Within DFT (r2SCAN), the (11-20) surface of intermetallic Ti<sub>5</sub>Sn<sub>4</sub> (P6<sub>3</sub>/mcm, hexagonal) is found to have a work function of 4.22 eV.

Within DFT (r2SCAN), a V<sub>Ag</sub>[0] center in Ag<sub>2</sub>SiSe<sub>3</sub> (P2<sub>1</sub>/c, monoclinic) is found to have a change of the net moment by a vacancy of 0.00 μB.

intermetallic MnCu<sub>4</sub>In (P6<sub>3</sub>mc, hexagonal) was studied in DFT (r2SCAN), where its formation energy equals -0.06 eV/atom.

Within DFT (r2SCAN), the (103) surface of Ag8Ta3Nb4AsO24 (I4/mmm) (remark: perhaps lowered by a distortion) is found to have a surface energy of 0.95 J/m2.

Within r2SCAN+rVV10, Zn<sub>3</sub>BeS<sub>4</sub> (zinc beryllium sulfide) (R3m, rhombohedral) is found to have a density of 3.82 g/cm³, an energy above competing phases of 36 meV/atom and a cohesive energy of 3.66 eV/atom.

Within r2SCAN+rVV10, Th4Ru7Sb6 (Im-3m) is found to have a calculated band gap of 0.00 eV.

Within r2SCAN+rVV10, ErAgS<sub>2</sub> (erbium silver sulfide) (I4<sub>1</sub>md, tetragonal) is found to have a volume of 21.1 Å³/atom.

Within RPBE, the (111) surface of intermetallic LaIn<sub>3</sub> (Pm-3m, cubic) is found to have an adsorption energy of H by RPBE of 0.09 eV.

Cd<sub>2</sub>Ge<sub>2</sub>SbP<sub>3</sub> (C2, monoclinic) was studied in r2SCAN+rVV10, where its density equals 5.02 g/cm³, its energy above competing phases equals 44 meV/atom and its cohesive energy equals 3.11 eV/atom.

intermetallic Ni<sub>2</sub>Pt<sub>3</sub> (P-1, triclinic) was studied in DFT (r2SCAN), where its bulk modulus equals 226 GPa.

MnSb<sub>2</sub>O<sub>6</sub> (P321, trigonal) was studied in hybrid DFT (HSE06), where its largest atomic moment equals 4.24 μB, its magnetisation equals 0.00 T and its lead of parallel spins over the best other order equals -4 meV per magnetic atom. Experimentally, MnSb2O6 (P321) has an ordered moment of 4.12 μB (for Mn, 6 K, neutron powder diffraction) and a saturation moment per atom of 0.5444 μB (trigonal chiral layered, powder, in a saturating field, 2.4 K, pulsed-field magnetisation).

Within DFT (r2SCAN), Sc<sub>4</sub>InN<sub>3</sub> (scandium indium nitride) (P6<sub>3</sub>/mmc, hexagonal) is found to have a density of 4.93 g/cm³, an energy above competing phases of -2 meV/atom, a cohesive energy of 5.88 eV/atom and a states at Fermi level of 0.24 per eV per atom.

Within r2SCAN+rVV10, As<sub>3</sub>O<sub>2</sub>S<sub>3</sub> (I4/mmm, tetragonal) is found to have a density of 4.58 g/cm³, an energy above competing phases of 304 meV/atom and a cohesive energy of 3.34 eV/atom.

CsNa2AuS2 (Pnnm) was studied in r2SCAN+rVV10, where its volume equals 29.5 Å³/atom.

The (0001) surface of intermetallic PdAu<sub>6</sub> (R-3m, rhombohedral) was studied in DFT (PBEsol), where its work function equals 4.97 eV.

Rb2As3 (Fmmm) was studied in hybrid DFT (HSE06), where its calculated band gap equals 0.94 eV.